Simulation summary

GdGa3B3 (space group R3m) was studied in GGA-PBEsol, where its magnetization M equals 0.97 μ_B/atom.
Within PET-OMat-S (machine-learned potential), ordered Hf0.125Ti0.875Si (space group Pm) (under biaxial strain of -3% in the (001) plane) is found to have an E(ε) − E(0) of 23.83 meV/atom and a mean in-plane stress (negative in compression) of -8.571 GPa.
Within GGA-PBE, a two-dimensional (2D) nanosheet of nickel(II) oxide (+0.8% in-plane uniaxial strain perpendicular to the shortest lattice vector) is found to have a vacuum work function of 4.92 eV.
beta-titanium was studied in GGA-PBE, where its average volume per atom equals 17.3 Å³ per atom. As measured, it has a volume of 17.68 Å³/atom (298 K, diffraction).
Within r²SCAN, La2MgIn9 (space group P-3m1) (+3% (0001) biaxial strain, out-of-plane dimension fixed) is found to have a near-Fermi-level density of states (DOS, window half-width ≈ 0.4 eV) of 0.511 states/eV per atom, an E(ε) − E(0) of 17.57 meV/atom and a mean in-plane stress (negative in compression) of 3.202 GPa.
Mo4SeS7 (space group Cm) (+0.75% biaxial strain in the (001) plane) was studied in GFN1-xTB (tight binding) (remark: doubtful: it relaxed to a cell whose proportions differ from the given one's by over 8%), where its average electron effective mass equals 0.81 m_0.
ZrSi2O6 (space group C2) was studied in GGA-PBE, where its average electron effective mass equals 0.64 m_0.
Within PBE+D3(BJ), tungsten disulfide (space group P63/mmc) (under biaxial strain of +3% in the (0001) plane) is found to have a static dielectric constant of 12.1.